First-principles data

formula & symmetry & system & method & atomic volume [A^3/atom] & expt. \\
\hline
Bi$_2$SbSe$_3$ & P3m1, #156 & - & LDA & 27.6 & - \\
Sr2PbO4 & Pbam & +0.75% uniaxial strain along [100] & PBEsol & 15.6 & unstrained Sr2PbO4 (Pbam): volume = 15.47 Å³/atom (diffraction) \\
LaInN2 & P4/mmm & at 6 GPa & r2SCAN+rVV10 & 15.3 & - \\
Zr$_2$NbCN$_2$ & P3m1, #156 & - & r²SCAN & 12.0 & - \\
InSc$_2$BiN$_4$ & P4/mmm, #123 & - & PBEsol & 12.9 & - \\
SnMn$_3$C & Pm-3m, #221 & -1% (001) biaxial strain & PET-OMat-S (machine-learned potential) & 11.6 & - \\
h-WO$_3$ & P6/mmm, #191 & +3% uniaxial strain parallel to [1-100] & PBEsol & 15.4 & unstrained WO3 (P6/mmm): volume = 14.99 Å³/atom (diffraction) \\
rocksalt ZrN & Fm-3m, #225 & - & RPBE & 12.4 & volume = 11.99 Å³/atom (diffraction) \\
ordered Sn$_{0.25}$Si$_{0.25}$Ge$_{0.5}$ & P-4m2, #115 & +0.75% (100) biaxial strain & GFN1-xTB (tight binding) & 25.5 & - \\
ordered Ba$_{0.5}$Sr$_{0.5}$Hf$_{0.5}$Zr$_{0.5}$O$_3$ & P4/nmm, #129 & - & r2SCAN+D3(BJ)-ATM & 14.3 & - \\
ordered ZnSi$_{0.25}$Ge$_{0.75}$N$_2$ & P1, #1 & +1.2% uniaxial strain parallel to [010] & r²SCAN & 11.7 & - \\
GaLuO$_3$ & P6$_3$/mmc, #194 & - & PBEsol & 12.1 & - \\